{"compound": "HfS2", "space_group": "R-3m", "system": "at 1 GPa", "method": "rev-vdW-DF2", "remark": "without LO-TO splitting", "highest phonon wavenumber at q = 0 (without LO–TO splitting) [1/cm]": 331, "expt.": "HfS2 (1T, P-3m1) at ambient pressure: highest zone-centre phonon = 337.4 cm⁻¹ (single crystal, 300 K, Raman scattering)"}
{"compound": "SSc4", "space_group": "#166", "system": "under 2 GPa", "method": "hybrid DFT (HSE06)", "remark": "without LO-TO splitting", "highest phonon wavenumber at q = 0 (without LO–TO splitting) [1/cm]": 353}
{"compound": "half-Heusler MgPtSb", "system": "+1% (110) biaxial strain", "method": "DFT (r2SCAN)", "electronic density of states near the Fermi level (within about 0.2 eV) [states/eV per atom]": 0.393, "average vF [10⁵ m/s]": 8.332, "strain energy [meV atom⁻¹]": 1.934, "⟨σ∥⟩ (tension positive) [GPa]": 1.452}
{"compound": "CuGa3P2Te2", "space_group": "#115", "method": "HISS", "mean atomic volume [A^3/atom]": 23.3}
{"compound": "SSc3Se2", "space_group": "#71", "system": "+1% uniaxial deformation along [001]", "method": "hybrid DFT (HSE06)", "remark": "without LO-TO splitting", "highest phonon wavenumber at q = 0 (without LO–TO splitting) [1/cm]": 384}
{"compound": "GeIrRuSi", "space_group": "#99", "method": "SG4", "mean atomic volume [A^3/atom]": 13.4}
{"compound": "AgCdInSe3", "space_group": "Cm", "method": "DFT (LDA)", "remark": "doubtful: it includes the strain energy of another functional's geometry", "enthalpy of formation [eV/atom]": -0.38}
{"compound": "Ba2NbO6Tl", "space_group": "#225", "method": "DFT (PBEsol)", "bulk modulus [GPa]": 141}
{"compound": "ordered Mg0.5Hg0.5Se0.25Te0.75", "space_group": "#156", "system": "with the lattice vectors of Cd2Hg2SeTe3", "method": "hybrid DFT (HSE06)", "calculated direct band gap [eV]": 0.499}
{"compound": "GaHKP", "space_group": "#156", "method": "DFT (PBEsol)", "mean atomic volume [A^3/atom]": 19.5}
{"compound": "As2BaGeO8", "space_group": "#12", "system": "+1% (001) biaxial strain", "method": "hybrid DFT (HSE06)", "calculated direct band gap [eV]": 5.163, "strain energy [meV atom⁻¹]": 1.673, "⟨σ∥⟩ (tension positive) [GPa]": 1.873}
{"compound": "AgCuO2", "space_group": "Pmna", "method": "rSCAN", "electronic density of states near the Fermi level (within about 0.2 eV) [states/eV per atom]": 0.481}
{"compound": "C3Si2Ti", "space_group": "#156", "method": "DFT (r2SCAN)", "mean atomic volume [A^3/atom]": 11.2}
{"compound": "As2SSe2", "space_group": "#166", "method": "DFT (LDA)", "remark": "without LO-TO splitting", "highest phonon wavenumber at q = 0 (without LO–TO splitting) [1/cm]": 264}
{"compound": "Cr4IrRh3", "space_group": "#139", "method": "hybrid DFT (HSE06)", "calculated bandgap [eV]": 0.00}
{"compound": "S6Sn3Te2Ti", "space_group": "#156", "system": "-4.5% uniaxial deformation along [11-20]", "method": "rVV10", "remark": "without LO-TO splitting", "highest phonon wavenumber at q = 0 (without LO–TO splitting) [1/cm]": 337}
{"compound": "HfMoPtZr", "space_group": "#99", "method": "DFT (PBEsol)", "bulk modulus [GPa]": 183}
{"compound": "MoCu4Al3", "space_group": "P4/mmm", "method": "PBEsol+SOC", "calculated bandgap [eV]": 0.00}
{"compound": "CoGaLa2Sb", "space_group": "#123", "method": "hybrid DFT (HSE06)", "electronic density of states near the Fermi level (within about 0.2 eV) [states/eV per atom]": 0.436}
{"compound": "NiSn2", "space_group": "#225", "method": "DFT (PBEsol)", "lowest optical-branch frequency at the BZ center (negative for an imaginary mode) [1/cm]": 146.9, "electron-phonon coupling constant λ": 0.269, "electronic mean free path at T = 300 K [nm]": 14.39}
{"compound": "BBaPRu2", "space_group": "#107", "method": "hybrid DFT (HSE06)", "mean atomic volume [A^3/atom]": 18.6}
{"compound": "hcp Ru", "space_group": "#194", "system": "+3% uniaxial deformation along [11-20]", "method": "rev-vdW-DF2", "electronic density of states near the Fermi level (within about 0.2 eV) [states/eV per atom]": 0.836, "average vF [10⁵ m/s]": 6.300, "strain energy [meV atom⁻¹]": 17.81, "uniaxial stress (tension positive) [GPa]": 12.98}
{"compound": "ordered Pb2CuSe0.5Te2.5", "space_group": "#156", "method": "TASK", "electronic density of states near the Fermi level (within about 0.4 eV) [states/eV per atom]": 0.410}
{"compound": "ordered Mg0.4Hg0.6S0.2Te0.8", "space_group": "#160", "method": "HLE17", "remark": "doubtful: the gap is so narrow that the bands may be inverted", "me* [m0]": 0.07}
{"compound": "CdHgMgTe3", "space_group": "#44", "method": "DFT (LDA)", "remark": "doubtful: the cell isn't fully relaxed", "mean atomic volume [A^3/atom]": 33.5}
{"compound": "CdAs2", "space_group": "I4122", "system": "-2.25% uniaxial strain along [110], other dimensions held", "method": "hybrid DFT (HSE06)", "calculated bandgap [eV]": 0.89, "expt.": "unstrained CdAs2 (I4122): band gap = 1.0 eV (298 K)"}
{"compound": "antiperovskite Sr3SnO", "space_group": "Pm-3m", "system": "-0.8% uniaxial strain along [001]", "method": "hybrid DFT (HSE06)", "strain energy [meV atom⁻¹]": 0.582, "uniaxial stress (tension positive) [GPa]": -0.993}
{"compound": "At3Ca5P3Sr", "space_group": "#8", "system": "under 6 GPa", "method": "DFT (r2SCAN)", "first-shell P bond distance (max.) [Å]": 2.899, "relative volume variation [%]": -12.46}
{"compound": "InGaAl2P4", "space_group": "P-4m2", "method": "SCAN", "enthalpy of formation [eV/atom]": -0.56}
{"compound": "Ti3MoSi2", "space_group": "Cmmm", "method": "DFT (PBEsol)", "enthalpy of formation [eV/atom]": -0.62}
{"compound": "AsGaSe3Te", "space_group": "#1", "method": "hybrid DFT (HSE06)", "calculated bandgap [eV]": 1.63}
{"compound": "GeSi5", "space_group": "#156", "system": "(0001) plane strained biaxially by -2.25%, remaining dimensions unchanged", "method": "LDA (VWN)", "calculated bandgap [eV]": 0.27}